Computed values

| Formula | Space group | System | observed | Functional | Remark | Volume [Å³/atom] |
|---|---|---|---|---|---|---|
| GaAl2H9 | No. 164 | - | - | DFT-PBE | - | 10 |
| Zr5CN4 | No. 12 | under biaxial strain of +0.8% in the (100) plane | - | DFT-r2SCAN | - | 12 |
| CsCl-type AuLi | - | - | - | optB86b-vdW | - | 15 |
| Sc3NiC4 | Immm | - | - | DFT-PBE | - | 11 |
| SnGe7 | Cm | +1% biaxial strain in the (001) plane | - | CHGNet 0.3.0 (machine-learned potential) | - | 25 |
| Sc3AlN4 | Cmmm | - | - | DFT-PBEsol | - | 11 |
| Cu3AgBr4 | No. 215 | under biaxial strain of -1% in the (001) plane | - | CHGNet 0.3.0+D3(BJ) (machine-learned potential) | - | 24 |
| Pb2HfGeN4 | No. 8 | +2% uniaxial deformation along [100] | - | DFT-PBE | - | 17 |
| Sr4MoMn3O12 | No. 123 | - | - | PBE+U | - | 12 |
| NbWMo2S8 | No. 156 | under biaxial strain of -1% in the (0001) plane | - | PBE+D3(BJ) | - | 17 |
| Pd3Ag2CuSn2 | No. 25 | - | - | DFT-r2SCAN | - | 17 |
| Ruddlesden–Popper Li2La2Ti3O10 | - | under biaxial strain of +1.5% in the (110) plane | - | DFT-PBEsol | - | 12 |
| cinnabar-type cadmium telluride | - | - | CdTe (F-43m): volume = 34.01 Å³/atom (diffraction) | CHGNet 0.3.0+D3(BJ) (machine-learned potential) | doubtful: it relaxed to a cell whose proportions differ from the given one's by over 8% | 31 |
| B1 yttrium monosulfide | - | - | volume = 20.65 Å³/atom (diffraction) | DFT-PBE | - | 21 |
| ErNi6Sn6 | No. 191 | - | - | DFT-PBE | - | 17 |
| MnCoNi2 | No. 47 | -1% uniaxial deformation along [001] | - | MEAM (force field) | - | 11 |
| NiFe | No. 8 | under biaxial strain of +2% in the (001) plane | unstrained NiFe (P4/mmm): volume = 11.49 Å³/atom (diffraction) | DFT-PBE | - | 12 |
| NaLaMnO4 | No. 129 | - | - | PBE+U | - | 13 |
| Rb4GaVF12 | No. 164 | +3% uniaxial deformation along [0001] | - | DFT-PBEsol | - | 18 |
| rutile vanadium dioxide | - | - | volume = 9.77 Å³/atom (diffraction) | DFT-PBE | - | 10 |
| HfSi5N8 | No. 6 | - | - | DFT-PBEsol | - | 12 |
| lithium metasilicate | No. 36 | - | volume = 9.83 Å³/atom (298 K, diffraction) | DFT-PBE | - | 10 |
| β-tin germanium | No. 141 | - | Ge (Fd-3m): volume = 22.63 Å³/atom (diffraction) | GFN1-xTB (tight binding) | - | 19 |
| PtNiSi | No. 216 | - | - | revPBE | - | 15 |